First-principles data

Task: estimate the r²SCAN result for orthorhombic Ta$_2$Nb$_3$V$_2$B$_4$C$_4$ [Immm, No. 71].
Answer: net spin moment 0.00 Bohr magnetons per atom

Q: What does r²SCAN give for MnGe [P213]?
A: The net spin moment is 0.00 Bohr magnetons per atom.
Experimentally, it has a saturation moment per atom of 1 μB (cubic B20 (FeSi type), ceramic, high-field magnetisation).

Task: estimate the r²SCAN result for hexagonal CaZr$_{35}$ [P6/mmm, No. 191].
Answer: net spin moment 0.00 Bohr magnetons per atom

Task: estimate the r²SCAN result for tetragonal BaMg$_2$As$_2$ [I4/mmm, No. 139].
Answer: net spin moment 0.00 Bohr magnetons per atom

Task: estimate the PBEsol result for rhombohedral CsYSc$_4$Zr$_2$N$_8$ [R$\bar{3}$m, No. 166].
Answer: net spin moment 0.00 Bohr magnetons per atom

Q: What does r²SCAN give for MgPt5Si [P4/mmm]?
A: The net spin moment is 0.00 Bohr magnetons per atom.

Task: estimate the r2SCAN+rVV10 result for monoclinic Cs$_2$Cu$_2$MgI$_3$Br$_3$ [P2$_1$/m, No. 11].
Answer: net spin moment 0.00 Bohr magnetons per atom

Q: What does r²SCAN give for cubic Mn$_4$Co$_4$Ni$_4$GeSi$_3$ [P$\bar{4}$3m, No. 215]?
A: The net spin moment is 1.47 Bohr magnetons per atom.

Task: estimate the r²SCAN result for rhombohedral BeGaAsTe [R3m, No. 160].
Answer: net spin moment 0.00 Bohr magnetons per atom

Task: estimate the r²SCAN result for hexagonal LuNi$_3$B$_2$ [P6/mmm, No. 191].
Answer: net spin moment 0.00 Bohr magnetons per atom

Q: What does r²SCAN give for olivine-type Ca$_2$SnS$_4$?
A: The net spin moment is 0.00 Bohr magnetons per atom.

Q: What does r2SCAN+rVV10 give for trigonal Hg$_3$AlAsSF$_4$ [P3m1, No. 156]?
A: The net spin moment is 0.00 Bohr magnetons per atom.

Task: estimate the r²SCAN result for Pr8BiV4O20(AsO4)3 [I-42m] (remark: 4f moments left out).
Answer: net spin moment 0.00 Bohr magnetons per atom

Task: estimate the r2SCAN+rVV10 result for trigonal Al$_3$SbTe$_6$ [P$\bar{3}$1c, No. 163].
Answer: net spin moment 0.00 Bohr magnetons per atom

Task: estimate the r²SCAN result for orthorhombic Al$_2$W$_3$N$_6$ [Cmcm, No. 63].
Answer: net spin moment 0.00 Bohr magnetons per atom

Task: estimate the rev-vdW-DF2 result for monoclinic Nb$_3$Te$_4$Se$_2$ [C2/m, No. 12].
Answer: net spin moment 0.00 Bohr magnetons per atom